C6H4N2S2 (P212121): calculated and measured properties

Volume: calculated: r2SCAN+rVV10 11.97 Å³/atom | measured: 12.85 Å³/atom (293 K, diffraction)